Calculated properties

At the DFT-PBEsol level, Ca4CdSn2 in R-3m shows a near-Fermi-level density of states (DOS, window half-width ≈ 0.2 eV) of 0.216 states/eV per atom.
According to r²SCAN+D3(BJ), Pt₄ZrSe₈Te₂ in #156 has a B0 of 44 GPa.
At the TASK level, Bi₂RuNaO₆ in #146 shows a near-Fermi-level density of states (DOS, window half-width ≈ 0.2 eV) of 0.531 states/eV per atom.
At the DFT (r2SCAN) level, Y₂Sr₂O₅ in #123 (remark: doubtful) shows a hole conductivity effective mass (directional harmonic mean) of 1.292 m₀.
At the DFT (r2SCAN) level, Ti₂HfSi₃ in #2 shows a mass density of 6.390 g/cm³, a mean distance to the closest neighbouring atom of 2.485 angstrom, an a of 5.115 angstrom, a unit-cell edge length b of 6.247 angstrom and a c of 6.260 angstrom.
At the DFT (r2SCAN) level, Hf3GeO in Cmcm (-2.4% uniaxial strain along [100]) shows a reflectance at 589 nm of 49.18 %, a refractive index at a wavelength of 589 nm of 3.112, an Im(ñ) at 589 nm of 2.755, a refractive index at a wavelength of 193 nm of 1.876 and an Im(ñ) at 193 nm of 1.842.
According to DFT (LDA), Ni₅Pu in #191 (+1% (0001) biaxial strain) has a near-Fermi-level density of states (DOS, window half-width ≈ 0.2 eV) of 2.402 states/eV per atom, a spin polarization P close to the Fermi level of 79.44 %, a largest local magnetic moment (spin contribution) of 4.368 μB, an elastic strain energy of 2.717 meV atom⁻¹ and a half-trace of the in-plane stress tensor (compression negative) of 3.333 GPa.
According to DFT (r2SCAN), Sc₂Rb₂P₂S in #139 has a volume per atom of 28 Å^3/atom.
At the SOGGA level, WV₂Ge₂ in #127 shows an E_form of -0.2 eV/atom.
At the hybrid DFT (HSE06) level, Fe5Pt4Ni in P4/mmm shows a near-Fermi-level density of states (DOS, window half-width ≈ 0.2 eV) of 0.358 states/eV per atom, a spin polarization P close to the Fermi level of -43.37 % and a largest local magnetic moment (spin contribution) of 3.533 μB.
At the BEEF-vdW level, Pt₉MnTa₂ in #123 shows a volume per atom of 16 Å^3/atom.
At the MACE-MPA-0 (machine-learned potential) level, HfNbTi₂Si₄ in #47 (remark: without LO-TO splitting) shows a highest optical phonon frequency at Γ of 372 cm-1.
According to TASK, Li₂Pb₂STeF₂ in #99 has a hole conductivity effective mass (directional harmonic mean) of 0.515 m₀ and a median optical excitation energy of 6.094 eV.
When Mn2CoGe (F-43m) is measured, the saturation moment per atom is 0.7475 μB (polycrystal, 5 K, SQUID). At the BEEF-vdW level, Mn2CoGe in P4/mmm shows a net magnetization of 1.4 μB/atom.
In experiments on unstrained CuLaO3 (R-3c), a = 5.499, c = 13.217 Å (diffraction). At the DFT (r2SCAN) level, CuLaO₃ in #167 (+0.5% (0001) biaxial strain) shows an a of 5.521 angstrom, a c of 13.12 angstrom, a mass density of 7.208 g/cm³, a mean distance to the closest neighbouring atom of 2.058 angstrom, a distance from lanthanum to the closest atom in its first coordination shell of 2.473 angstrom and a longest La bond length in the first coordination shell of 2.720 angstrom.
According to hybrid DFT (HSE06), RhSr₃C₃P₂N in #6 has a mean Rh-site bond distance (CN = 3) of 1.876 angstrom.
In the lab, PbSiO3 (P2/c) shows a formation enthalpy of -1145 kJ/mol (298.15 K, critical evaluation of thermochemical measurements). At the DFT (LDA) level, alamosite (PbSiO₃) (remark: doubtful: it includes the strain energy of another functional's geometry) shows an E_form of -2.5 eV/atom.
At the DFT-PBEsol level, BaCa2Ag2Ga2 in R-3m shows a near-Fermi-level density of states (DOS, window half-width ≈ 0.2 eV) of 0.826 states/eV per atom.
At the DFT-PBEsol level, full-Heusler SnRu₂Zr shows a B0 of 213 GPa.
At the DFT (r2SCAN) level, PdTi in #129 shows an elastic stiffness coefficient c13 of 131.2 GPa, an elastic stiffness coefficient c33 of 197.8 GPa, an elastic stiffness coefficient c44 of 80.40 GPa and a ν (Hill average) of 0.353.
Experimentally, ZrN (Fm-3m) has a volume of 11.99 Å³/atom (diffraction). According to PET-OMat-S (machine-learned potential), rock-salt ZrN in Fm-3m has a volume per atom of 12 Å^3/atom.
At the BEEF-vdW level, Ru₃Cr in #221 ([001] axis strained by +2.4%, remaining dimensions unchanged) shows a near-Fermi-level density of states (DOS, window half-width ≈ 0.2 eV) of 1.195 states/eV per atom, an avg. Fermi velocity vF of 4.032 10⁵ m/s, an elastic strain energy of 9.321 meV atom⁻¹ and an applied uniaxial stress (σ > 0 for tension) of 8.934 GPa.
At the DFT-PBEsol level, KAsSe3 in Immm shows a volume per atom of 29 Å^3/atom.
At the DFT-PBEsol level, NiFe₇ in #47 shows an a of 2.805 angstrom, a unit-cell edge length b of 3.953 angstrom, a c of 7.920 angstrom, a mass density of 8.502 g/cm³, a mean distance to the closest neighbouring atom of 2.417 angstrom and a distance from nickel to the closest atom in its first coordination shell of 2.424 angstrom.